Simulation summary

AM05 predicts that a sheet of Al3GaSe4 (remark: doubtful) has an ionization energy of 5.5 eV.
GGA-PBE predicts that the (11-20) surface of CsRbH2 (R-3m) (11.0 Å film) has an ionization energy of 3.0 eV.
HSE06@PBE gives the (110) surface of thortveitite-type Cd2As2O7 (C2/m) (16.4 Å film) an ionization energy of 8.5 eV.
HSE gives the (110) facet of B1 PbS (18.8 Å film) an ionization energy of 4.5 eV. When PbS (Fm-3m) is measured, the ionisation energy is 5 eV (photoemission threshold).
HSEsol gives the (11-20) facet of hexagonal ScY2AlO6 (P-6m2) (5.3 Å film) an ionization energy of 5.9 eV.
r²SCAN gives the (111) facet of cubic Mg2Sn (3.9 Å film) an ionization energy of 3.8 eV.
PBE0@PBE predicts that the (11-20) facet of trigonal Ge3SSeTe (P3m1) (4.0 Å film) has an ionization energy of 5.6 eV.
BLYP predicts that the (11-20) facet of rhombohedral RhF3 (R-3c) (12.2 Å film) has an ionization energy of 6.6 eV.
LDA+U gives the (110) facet of cubic ZnTe (4.3 Å film) an ionization energy of 5.7 eV. Measurements on the (110) surface of ZnTe (F-43m) find an ionisation energy of 5.76 eV ((110) face).
GGA-PBE gives the (10-10) facet of wurtzite AlAs (7.0 Å film) an ionization energy of 5.4 eV. In experiments on AlAs (F-43m), the ionisation energy is 6 eV.
r²SCAN gives the (0001) surface of alpha-Al2O3 (R-3c) (4.3 Å film) an ionization energy of 5.8 eV.
vdW-DF-cx gives the (0001) facet of beta-Si3N4 (4.4 Å film) an ionization energy of 5.9 eV.
GGA-PBE gives the (100) surface of ZnSnN2 (Pca21) (8.9 Å film) an ionization energy of 5.0 eV.
HSE06@PBE predicts that a nanosheet of orthorhombic BN (Fmm2) (1 layer) has an ionization energy of 6.6 eV.
HSE06@PBE predicts that the (0001) facet of β-Ge3N4 (7.7 Å film) has an ionization energy of 6.8 eV.
PBE+rVV10L predicts that the (001) surface of rutile GeO2 (P42/mnm) (7.2 Å film) has an ionization energy of 7.0 eV.
AM05 predicts that the (11-20) facet of trigonal MgZnSe2 (P3m1) (4.1 Å film) has an ionization energy of 6.3 eV.
rev-vdW-DF2 gives a nanosheet of monoclinic BiSbSeTe2 (Pm) (1 layer) (remark: doubtful) an ionization energy of 5.3 eV.
GGA-PBE predicts that a (110)-oriented slab of KCl (about 11 Å thick, with Na for the outermost K) has an ionization energy of 6.3 eV.
HSE06@PBE gives a sheet of PbBrI (P3m1) (2 layers) (remark: doubtful) an ionization energy of 7.3 eV.
PBEsol+D3 predicts that a nanosheet of trigonal Ga2TeSe (P-3m1) (3 layers) (remark: doubtful) has an ionization energy of 4.8 eV.
MS2 predicts that the (100) facet of stishovite (SiO2) (P42/mnm) (8.5 Å film) has an ionization energy of 8.9 eV. In experiments on SiO2 (amorphous), the ionisation energy is 9.4 eV.
DFT-LDA predicts that a sheet of Ga4TeSeS2 has an ionization energy of 5.9 eV.
HSE06@PBE gives the (11-20) facet of rhombohedral CdZnSe2 (R3m) (8.4 Å film) an ionization energy of 6.4 eV.
GGA-PBEsol gives the (100) facet of monoclinic Mg2Ge3O8 (C2/m) (4.9 Å film) an ionization energy of 5.2 eV.
r²SCAN gives the (010) facet of orthorhombic Sc4AlN5 (Immm) (6.7 Å film) an ionization energy of 3.8 eV.
GGA-PBEsol predicts that the (11-20) facet of rhombohedral Al2PAs (R3m) (6.0 Å film) has an ionization energy of 5.5 eV.
LAK predicts that a sheet of GeBiSbTe4 (R3m) (2 layers) (remark: doubtful) has an ionization energy of 5.1 eV.
HSE gives the (110) facet of tetragonal CrTaO4 (I41md) (9.3 Å film) an ionization energy of 8.1 eV.
GGA-PBE gives the (010) facet of monoclinic Al4P3As (Cm) (7.8 Å film) an ionization energy of 5.7 eV.
r²SCAN gives the (010) facet of monoclinic Sn2Sb2Se5 (Cm) (5.9 Å film) an ionization energy of 5.0 eV.
HSE06@PBE predicts that the (11-20) facet of hexagonal Na3LiS4 (P-6m2) (6.5 Å film) has an ionization energy of 4.8 eV.